DFT results

Within optB88-vdW, tetragonal Ba2Cu3O4Cl2 [I4/mmm] is found to have a volume of 19.4 Å³ per atom. In experiments on it, the volume is 19.10 Å³/atom (diffraction).
zinc blende magnesium sulfide was studied in DFT-HSE06, where its volume equals 22.7 Å³ per atom. In the lab, MgS (Fm-3m) shows a volume of 17.61 Å³/atom (diffraction).
Within r²SCAN+D3, 1T-palladium ditelluride is found to have a volume of 24.3 Å³ per atom. When PdTe2 (P-3m1) is measured, the volume is 23.90 Å³/atom (113 K, diffraction).
Within PBE0, hexagonal tungsten carbide [P-6m2] is found to have a volume of 10.3 Å³ per atom. In experiments on it, the volume is 10.32 Å³/atom (diffraction).
skutterudite iridium triarsenide was studied in HSE06+D3, where its volume equals 18.4 Å³ per atom. In the lab, it shows a volume of 18.97 Å³/atom (diffraction).
Within AM05, CuAu-type NbIr is found to have a volume of 15.5 Å³ per atom. Experimentally, it has a volume of 15.68 Å³/atom (diffraction).
monoclinic Sn2P2S6 (tin thiohypodiphosphate) [Pc] was studied in PBE0 (remark: it relaxed far from the starting structure), where its volume equals 25.4 Å³ per atom. When it is measured, the volume is 22.86 Å³/atom (diffraction).
L21 Pd2TiIn was studied in MS2, where its volume equals 16.2 Å³ per atom.
Within BEEF-vdW, chalcopyrite copper indium sulfide [I-42d] is found to have a volume of 22.3 Å³ per atom. Experiment gives it a volume of 21.22 Å³/atom (diffraction).
Within B3LYP, Hf2Au [I4/mmm] is found to have a volume of 21.1 Å³ per atom. Experiment gives Hf2Au (I4/mmm) a volume of 20.19 Å³/atom (diffraction).
monoclinic Ba2ZnSi2O7 [C2/c] was studied in DFT-PBE, where its volume equals 15.3 Å³ per atom. Experiment gives it a volume of 14.81 Å³/atom (293 K, diffraction).
monoclinic nickel diphosphide was studied in B3LYP, where its volume equals 15.6 Å³ per atom. As measured, it has a volume of 14.50 Å³/atom (diffraction).
Within PBE+D3, orthorhombic ErFeO3 (erbium orthoferrite) [Pnma] is found to have a volume of 11.0 Å³ per atom. In experiments on it, the volume is 11.15 Å³/atom (diffraction).
hexagonal Sc3In [P63/mmc] was studied in DFT (LDA), where its volume equals 21.4 Å³ per atom. As measured, it has a volume of 23.13 Å³/atom (diffraction).
hexagonal close-packed zinc was studied in optB86b-vdW, where its volume equals 14.8 Å³ per atom. Experimentally, it has a volume of 15.21 Å³/atom (diffraction).
orthorhombic cesium mercury tin selenide (Cs2HgSn3Se8) [P212121] was studied in HSEsol, where its volume equals 33.7 Å³ per atom. In experiments on it, the volume is 33.20 Å³/atom (293 K, diffraction).